orthorhombic PtSi [Pnma] (+1.5% biaxial strain in the (100) plane) was studied in HSE, where its near-Fermi-level density of states (DOS, window half-width ≈ 0.2 eV) equals 0.177 states/eV per atom, its ΔE vs. the undeformed cell equals 6.705 meV atom⁻¹ and its average in-plane stress (σxx + σyy)/2 (tensile > 0) equals 4.782 GPa. TiV3C2 [P3m1] was studied in r²SCAN, where its near-Fermi-level density of states (DOS, window half-width ≈ 0.2 eV) equals 0.695 states/eV per atom, its orientationally averaged unscreened plasma frequency equals 2.943 eV, its ħω_p,ab equals 3.003 eV, its c-axis Drude plasma frequency equals 2.820 eV, its directionally averaged resistivity–mean free path product equals 13.24 10⁻¹⁶ Ω m² and its in-plane ρλ product equals 12.74 10⁻¹⁶ Ω m². Within r²SCAN, rhombohedral lanthanum orthoferrite [R-3c] (at 2.5 GPa) is found to have a near-Fermi-level density of states (DOS, window half-width ≈ 0.2 eV) of 0.226 states/eV per atom, a spin polarization near EF of -17.48 % and a maximum site-projected spin moment of 3.992 Bohr magnetons. Experimentally, LaFeO3 (Pnma) at ambient pressure has an ordered moment of 4.65 μB (for Fe, 43 K, neutron powder diffraction). Within GGA-PBEsol, CuSnPTe [R3m] is found to have a near-Fermi-level density of states (DOS, window half-width ≈ 0.2 eV) of 0.243 states/eV per atom, a mean carrier speed at the Fermi energy of 4.406 10⁵ m/s, a Hill shear modulus of 19.62 GPa, a Young's modulus (Voigt–Reuss–Hill average) of 53.28 GPa, an elastic stiffness constant C11 of 86.85 GPa and an elastic stiffness constant C12 of 56.50 GPa. Sc3NiAu2 [P4/mmm] was studied in MS0, where its near-Fermi-level density of states (DOS, window half-width ≈ 0.2 eV) equals 0.609 states/eV per atom. Zr4InGa [C2/m] was studied in AM05, where its near-Fermi-level density of states (DOS, window half-width ≈ 0.2 eV) equals 0.770 states/eV per atom. Within MS2, CrB-type YSi [Cmcm] (-3% uniaxial strain along [010]) is found to have a near-Fermi-level density of states (DOS, window half-width ≈ 0.2 eV) of 0.497 states/eV per atom and a mean carrier speed at the Fermi energy of 4.587 10⁵ m/s. Within GGA-PBEsol, Sc3RuAl3Sn2 [P-62m] is found to have a near-Fermi-level density of states (DOS, window half-width ≈ 0.2 eV) of 0.339 states/eV per atom, a Hill shear modulus of 57.48 GPa, a Young's modulus (Voigt–Reuss–Hill average) of 143.0 GPa, an elastic stiffness constant C11 of 151.9 GPa, an elastic stiffness constant C12 of 53.74 GPa and an elastic stiffness constant C13 of 66.95 GPa. VSe4 [P4/mcc] (on the lattice of NbSe4) was studied in GGA-PBEsol, where its near-Fermi-level density of states (DOS, window half-width ≈ 0.2 eV) equals 0.339 states/eV per atom. ordered In0.5Al0.5 [P-1] (on the lattice of InSn) was studied in HSE, where its near-Fermi-level density of states (DOS, window half-width ≈ 0.2 eV) equals 0.452 states/eV per atom and its mean carrier speed at the Fermi energy equals 13.40 10⁵ m/s. CaRhP [P6_3/mmc] was studied in WC, where its near-Fermi-level density of states (DOS, window half-width ≈ 0.2 eV) equals 0.655 states/eV per atom. Within r2SCAN+D3(BJ), Li3In [Fm-3m] (at 3 GPa) is found to have a near-Fermi-level density of states (DOS, window half-width ≈ 0.2 eV) of 0.346 states/eV per atom and a mean carrier speed at the Fermi energy of 9.434 10⁵ m/s. TaNi2 [Cmmm] (on the lattice of TaRh2) was studied in HSE, where its near-Fermi-level density of states (DOS, window half-width ≈ 0.2 eV) equals 0.811 states/eV per atom. Within HSE, TiPt5P [P4/mmm] is found to have a near-Fermi-level density of states (DOS, window half-width ≈ 0.2 eV) of 0.407 states/eV per atom. Within HSE12s, CsCl-type RhZr is found to have a near-Fermi-level density of states (DOS, window half-width ≈ 0.2 eV) of 0.766 states/eV per atom and a mean carrier speed at the Fermi energy of 6.436 10⁵ m/s. Within GGA-PBEsol, In4NAs3 [R3m] (-2.4% biaxial strain in the (0001) plane) is found to have a near-Fermi-level density of states (DOS, window half-width ≈ 0.2 eV) of 0.118 states/eV per atom, a ΔE vs. the undeformed cell of 10.36 meV atom⁻¹ and an average in-plane stress (σxx + σyy)/2 (tensile > 0) of -2.876 GPa. Mn3Ge [Fm-3m] was studied in HISS, where its near-Fermi-level density of states (DOS, window half-width ≈ 0.2 eV) equals 0.495 states/eV per atom, its spin polarization near EF equals -61.75 % and its maximum site-projected spin moment equals 4.369 Bohr magnetons. Measurements on Mn3Ge (hexagonal, P63/mmc) find an ordered moment of 2 μB (for Mn, neutron diffraction). Pt5Au [P4/mmm] (at 10 GPa) was studied in LDA, where its near-Fermi-level density of states (DOS, window half-width ≈ 0.2 eV) equals 1.405 states/eV per atom. Within r²SCAN, AgPtPd2 [P4/mmm] (on the lattice of MgPtPd2) (remark: doubtful) is found to have a near-Fermi-level density of states (DOS, window half-width ≈ 0.2 eV) of 0.962 states/eV per atom and a mean carrier speed at the Fermi energy of 3.475 10⁵ m/s. W2SiGe [P2/m] was studied in optB88-vdW, where its near-Fermi-level density of states (DOS, window half-width ≈ 0.2 eV) equals 0.660 states/eV per atom and its mean carrier speed at the Fermi energy equals 6.633 10⁵ m/s. Zr5Ta [P-62m] was studied in optB88-vdW, where its near-Fermi-level density of states (DOS, window half-width ≈ 0.2 eV) equals 1.348 states/eV per atom. Within HSE, B11 TiAg [P4/nmm] (+0.8% uniaxial strain along [110]) is found to have a near-Fermi-level density of states (DOS, window half-width ≈ 0.2 eV) of 0.303 states/eV per atom, a mean carrier speed at the Fermi energy of 4.319 10⁵ m/s, a ΔE vs. the undeformed cell of 0.064 meV atom⁻¹ and a uniaxial stress (tension positive) of 0.339 GPa. ordered Sn0.25Si0.75 [P-3m1] (on the lattice of GeSi3) was studied in revTPSS, where its near-Fermi-level density of states (DOS, window half-width ≈ 0.2 eV) equals 0.138 states/eV per atom. fluorite-type CoSi2 [Fm-3m] (+1% biaxial strain in the (001) plane) was studied in LAK, where its near-Fermi-level density of states (DOS, window half-width ≈ 0.2 eV) equals 0.333 states/eV per atom, its mean carrier speed at the Fermi energy equals 7.616 10⁵ m/s, its ΔE vs. the undeformed cell equals 1.171 meV atom⁻¹ and its average in-plane stress (σxx + σyy)/2 (tensile > 0) equals 1.859 GPa.